crystal	space group	system	experimental value	theory	remark	volume [Å³ per atom]
WC-type TaC	-	-	TaC (Fm-3m): volume 11.04 Å³/atom (diffraction)	LDA	-	11.2
Fe2PdTe4	#12	magnetic configuration: parallel	-	PBEsol	-	20.6
Mn3Si	#223	P = 8 GPa	Mn3Si (Fm-3m) at ambient pressure: volume 11.71 Å³/atom (diffraction)	r²SCAN	doubtful	10.9
Sn2MoHfS8	#12	(001)-plane biaxial strain: +0.8%	-	PBEsol	-	22.5
CuHfSi2	#129	-	-	SevenNet-l3i5 (machine-learned potential)	-	15.3
PbMgBa6O2	#225	(001)-plane biaxial strain: +1%	-	LDA	-	31.5
NpP2	#129	-	-	PET-OMat-S (machine-learned potential)	-	18.2
HfN	#194	uniaxial strain ∥ [0001]: -0.75%	unstrained HfN (Fm-3m): volume 11.53 Å³/atom (diffraction)	HISS	-	11.4
MnSi	Pm-3m	-	MnSi (P213): volume 11.82 Å³/atom (diffraction)	r²SCAN-L	-	10.7
Co5IrWTa	#38	-	-	r²SCAN	-	12.1
Al6Ga2Ir	#189	-	-	MACE-MPA-0 (machine-learned potential)	-	16.6
Mn3N2	#139	-	-	PET-OMat-S (machine-learned potential)	not the ground state	9.7
SnPbS2	#38	(001)-plane biaxial strain: +1%	-	LDA	-	23.7
Al4CuRu	#12	-	-	PBEsol	-	13.8
Cr4Ge2CN	#164	AFM, alternating (11-20) planes	-	PBEsol	-	10.9
Ga2Hf6Si	#123	-	-	PBEsol	-	21.0
NiAs-type TiTe	-	P = 3 GPa	TiTe (P63/mmc) at ambient pressure: volume 20.34 Å³/atom (diffraction)	rSCAN	-	20.5
RbKAg2Cl6	P-1	-	-	PBEsol	doubtful: two programs disagree under PBEsol	28.8
TaPt3	Fm-3m	-	TaPt3 (Pmmn): volume 15.39 Å³/atom (diffraction)	PBEsol+SOC	-	15.7
Ga2AgPSe2	#119	(001)-plane biaxial strain: -0.5%	-	r²SCAN	-	23.1
Si2H7NS	#9	(001)-plane biaxial strain: -0.75%	-	r²SCAN+rVV10	doubtful: the cells may differ in a second way, such as a distortion that only some of them made, so their differences needn't come from the stated change	11.8
ScYO4	#8	(001)-plane biaxial strain: +0.5%	-	r²SCAN	-	11.8
Hf5ZrS3	R3	-	-	HSE06	-	19.4
AlSc5Te4	#87	P = 0.5 GPa	-	PET-OMat-S (machine-learned potential)	-	25.0
Ni2SiO4 spinel	-	(001)-plane biaxial strain: +2%	unstrained Ni2SiO4 (Fd-3m): volume 9.30 Å³/atom (293 K, diffraction)	r²SCAN	-	9.5
Cu3BaO4	#223	-	Cu3BaO4 (Cmmm): volume 14.97 Å³/atom (diffraction)	SevenNet-l3i5 (machine-learned potential)	-	12.7
MoSiC2	#115	-	-	r²SCAN	-	11.8
MgZn5Se2Te4	P3m1	+1.2% biaxial strain in the (0001) plane	-	r²SCAN	-	27.9
Cd5S4Se	I4/m	-1% uniaxial strain along [001]	-	vdW-DF-C09	-	20.4
TiCo6Ge5	Cmmm	-	-	HSEsol	-	12.0
ordered GaAs0.4Sb0.6	#119	uniaxial strain ∥ [110]: +0.8%	-	PBEsol	-	26.2
Nb2Ni2Zn3	C2/m	-	-	MACE-MPA-0 (machine-learned potential)	-	14.4